DFT results

Formula; Symmetry; System; Theory; Remark; Static dielectric constant; observed
tetragonal CsRbCa2AsSb; #99; -; PBEsol; -; 12.3; -
α-Ga2O3; -; under biaxial strain of -1.2% in the (10-10) plane; r²SCAN; -; 13.7; Ga2O3 (alpha, corundum, R-3c): static permittivity = 18.01 (film, along c, 300 K, infrared ellipsometry with LST relation)
orthorhombic BaSeI; #71; -; PBEsol; -; 7.5; -
rhombohedral RbCd2BO3Cl2; #155; -; PBEsol; -; 6.1; -
monoclinic Ca4ClF7; #6; -; PBEsol; -; 8.8; -
orthorhombic Na2GaI3; #71; -; PBEsol; -; 13.5; -
hexagonal BaCdOPo; #186; -; r²SCAN; doubtful; 13.1; -
cubic BaZrO3; -; [110], [001] shear strain component = +4.5%; PBEsol; doubtful: two programs disagree under PBEsol; 81.8; unstrained BaZrO3 (perovskite, Pm-3m): static permittivity = 40 (ceramic)
orthorhombic AgZn2AlS2O2; #42; -; r²SCAN; doubtful; 10.0; -
monoclinic Cd6TeS4Se; #8; -; PBEsol; doubtful; 10.4; -
monoclinic Rb2Ga2SeTe3; #5; -; r²SCAN; -; 10.2; -
orthorhombic InAl3PAs3; #25; [010] axis strained by -3%, remaining dimensions unchanged; PBEsol; doubtful; 12.2; -
Fr2ZnF4; I4/mmm; -; r²SCAN; -; 9.6; -
trigonal BaSrAlGa3O8; #143; -; r2SCAN+D4; -; 22.3; -
monoclinic CdZn2SSe2; #8; uniaxial [100] strain of +1%; r²SCAN; -; 9.6; -
TaRuAs; F-43m; -; PBEsol; doubtful; 31.0; -
tetragonal Na2InGaTe4; #121; -; PBEsol; doubtful; 9.5; -
tetragonal BeMg4Se5; #82; lattice fixed to that of BeCd4Se5; r²SCAN; -; 7.7; -
rhombohedral AgTaCl6; #148; -; PBEsol; -; 12.3; -
trigonal InCdGaF6; #149; -; PBEsol; -; 11.2; -
CdHgC4N4Se3S; P1; -; PBEsol; -; 5.7; -
orthorhombic InGa2BP3Sb; #38; -; PBEsol; doubtful; 14.1; -
RbK2Cu3As2; R-3m; -; r2SCAN+D4; -; 10.5; -
trigonal RbCdInF6; #149; -; PBEsol; -; 5.4; -